Simulation summary

With HSE06@PBE, we obtain for wurtzite H₄NF (biaxially strained by +0.5% in the (0001) plane) a calculated minimum direct energy gap of 8.491 eV.

Calculations on BiVN2Br2 in Amm2 with AM05 yield a net spin moment of 0.00 Bohr magnetons per atom.

With TPSS, we obtain for HfZr₂TiO₈ in C222 (remark: doubtful: it includes the strain energy of another functional's geometry) an enthalpy of formation of -3.39 eV per atom.

Calculations on WMoS₃Se in P3m1 (biaxially strained by -0.8% in the (0001) plane) with PBE+D3(BJ) yield a cell volume per atom of 17.7 Å³ per atom.

With PBE+U, we obtain for MnSbO₃ in C2/m a largest on-site spin moment of 4.110 Bohr magnetons.

Calculations on LiLaHfTiO₆ in F-43m with DFT (r2SCAN) yield a cell volume per atom of 12.5 Å³ per atom.

Calculations on CrPtS4 in P2/m (+1.5% uniaxial strain along [001]) with rev-vdW-DF2 yield a density of states within about 0.2 eV of the Fermi energy of 0.428 states/eV per atom, a degree of spin polarisation around EF of 43.29 %, a largest on-site spin moment of 2.497 Bohr magnetons, a total energy per atom referenced to zero strain of 1.225 meV per atom and a uniaxial stress (+ tensile, − compressive) of 1.574 GPa.

As measured, CsFe2Se3 (Cmcm) has b = 11.83 Å (300 K, neutron powder diffraction, on the paper's own axes). With DFT-PBE, we obtain for CsFe₂Se₃ in Cmcm (remark: not the ground state; doubtful) a b of 12.63 Å and an average distance from each atom to its closest neighbor of 2.591 Å.

Calculations on MgHgZn₆S₈ in P3m1 with DFT-PBEsol yield a directionally averaged hole effective mass (harmonic mean) of 0.518 m_0.

With DFT-PBEsol, we obtain for high quartz (SiO₂) a relative energy E_rel (reference: Ima2 structure) of 2.62 meV per atom.

With PET-OMAD-S (machine-learned potential), we obtain for NbTaC2 in R3m an enthalpy of formation of -0.01 eV per atom.

Calculations on Au5Ag2 in R-3m (+1.5% biaxial strain in the (0001) plane, other dimensions held) with DFT-PBEsol yield a density of states within about 0.2 eV of the Fermi energy of 0.296 states/eV per atom.